Q: What does r2SCAN give for Sr-hardystonite (ZnSr2Si2O7)?
A: The bulk over shear modulus is 2.07, the longitudinal sound speed is 6.26 km/s, the transverse sound speed is 3.39 km/s, the mean sound speed is 3.79 km/s, the Debye temperature is 470 K and the minimum lattice thermal conductivity is 1.3 W/(m K).

Q: What does r²SCAN+rVV10 give for Rb2AgH3 in Fmmm?
A: The mean Bader basin volume (Rb) is 30.5 Å³, the mean Bader basin volume (Ag) is 29.1 Å³ and the mean Bader basin volume (H) is 15.5 Å³.

Q: What does r2SCAN give for Re2Yb5O12 in C2/m?
A: The mean Bader charge (Yb) is 2.10 e, the mean Bader charge (Re) is 2.41 e and the mean Bader charge (O) is -1.27 e.

Q: What does r2SCAN give for Fe2CoGaC in C2/m?
A: The electrons per atom (filled shells, Fe 3d) is 6.6, the band centre from the Fermi level (filled shells, Fe 3d) is -2.90 eV, the electrons per atom (filled shells, Co 3d) is 7.7, the band centre from the Fermi level (filled shells, Co 3d) is -2.30 eV, the electrons per atom (filled shells, Ga 4s) is 1.3 and the band centre from the Fermi level (filled shells, Ga 4s) is -7.59 eV.

Task: estimate the r2SCAN result for LaIrGa in P63/mmc.
Answer: states at the Fermi level per eV per atom of its element (La 5d) 0.67, states at the Fermi level per eV per atom of its element (La 4f) 0.081, states at the Fermi level per eV per atom of its element (Ir 5d) 0.44, states at the Fermi level per eV per atom of its element (Ga 4s) 0.054 and states at the Fermi level per eV per atom of its element (Ga 4p) 0.54

Task: estimate the r2SCAN result for Sc7Zr2 in P-31m.
Answer: magnetic moment 0.00 μB/atom

Task: estimate the r2SCAN result for Pt4Rh4V in I4/mmm.
Answer: interband ε2 (3 eV) 16 and interband ε2 (5 eV) 5.5

Q: What does r2SCAN give for Cr4GeAsN2 in P-6m2?
A: The quadrupole coupling size (As) is 56.5 MHz, the highest NQR line (As) is 28.2 MHz, the field gradient Vzz (N) is -0.17 ×10²¹ V/m², the field gradient's asymmetry (N) is 0.00, the quadrupole coupling size (N) is 0.083 MHz and the highest NQR line (N) is 0.062 MHz.

Q: What does r²SCAN+U+rVV10 give for CoO2 in C2/m?
A: The hole mass (at 2° from c) is 1.6 m_e, the hole mass (along b) is 2.3 m_e and the hole mass (at 2° from the normal to the bc plane) is 2.5 m_e.

Q: What does r2SCAN give for Ga2AgY in Pnma?
A: The shear modulus is 53.8 GPa, the Young's modulus is 135 GPa, the Poisson ratio is 0.25, the density is 7.31 g/cm³, the hydrostatic bulk modulus is 89.8 GPa and the universal anisotropy index is 0.19.

Q: What does r2SCAN give for NiPd2Ge4 in R-3m?
A: The electrons per atom (filled shells, Ni 3d) is 8.9, the band centre from the Fermi level (filled shells, Ni 3d) is -2.36 eV, the electrons per atom (filled shells, Pd 4d) is 9.2, the band centre from the Fermi level (filled shells, Pd 4d) is -3.98 eV, the electrons per atom (filled shells, Ge 4s) is 1.5 and the band centre from the Fermi level (filled shells, Ge 4s) is -8.73 eV.

Task: estimate the r2SCAN result for Pd12Al3Bi in P4/mmm.
Answer: states at Fermi level with spin-orbit coupling 0.60 per eV per atom

Q: What does r²SCAN+rVV10 give for ordered Cd0.5Zn0.5Se in I-42d?
A: The gap slope with pressure is 49.0 meV/GPa, the calculated gap slope with log volume is -2.97 eV, the calculated least direct gap slope with log volume is -2.97 eV and the hydrostatic bulk modulus is 60.7 GPa.

Task: estimate the r²SCAN+rVV10 result for C4H5BK2O7 in P212121.
Answer: volume 11.2 Å³/atom
Experimentally, it has a volume of 11.74 Å³/atom (296 K, diffraction).

Q: What does r2SCAN give for CrCsH3 in P63/mmc?
A: The states at the Fermi level is 0.073 per eV per atom.

Task: estimate the r2SCAN result for Zn15Ti in P-6m2.
Answer: permittivity at 633 nm (ε1) -18 and permittivity at 633 nm (ε2) 36

Q: What does r²SCAN+rVV10 give for CdHgTeS in R3m?
A: The mean Bader basin volume (Hg) is 27.3 Å³, the mean Bader basin volume (Cd) is 22.7 Å³, the mean Bader basin volume (Te) is 38.2 Å³ and the mean Bader basin volume (S) is 30.7 Å³.

Q: What does r²SCAN+rVV10 give for La4AsN2Te2 in C2/m?
A: The elastic constant (C44) is 22.5 GPa, the elastic constant (C55) is 26.2 GPa, the elastic constant (C66) is 36.0 GPa, the elastic constant (C15) is -1.7 GPa, the elastic constant (C25) is -3.0 GPa and the elastic constant (C35) is 1.5 GPa.

Q: What does r2SCAN give for Zn12CuPd3 in P4/mmm?
A: The states at the Fermi level is 0.27 per eV per atom.

Task: estimate the r²SCAN+U result for Sr6YCrB6O18 in R-3.
Answer: elastic constant (C11) 142 GPa, elastic constant (C12) 49.5 GPa, elastic constant (C13) 61.3 GPa, elastic constant (C33) 203 GPa, elastic constant (C44) 49.4 GPa and elastic constant (C14) -0.6 GPa

Task: estimate the r2SCAN result for AlGaHgS4 in I-4.
Answer: distance to the next valence band 0.01 eV

Q: What does r2SCAN give for NiNb3B7 in Cmcm?
A: The states at the Fermi level per eV per atom of its element (Nb 4d) is 0.66, the states at the Fermi level per eV per atom of its element (Ni 3d) is 0.66 and the states at the Fermi level per eV per atom of its element (B 2p) is 0.13.

Q: What does r2SCAN give for MgBa3Sb2O9 in P-3m1?
A: The hole mass (in the ab plane) is 1.9 m_e and the hole mass (along c) is 2.5 m_e.

Task: estimate the r²SCAN+U+rVV10 result for VO(SO4)·6H2O in P-1.
Answer: formation energy -1.33 eV/atom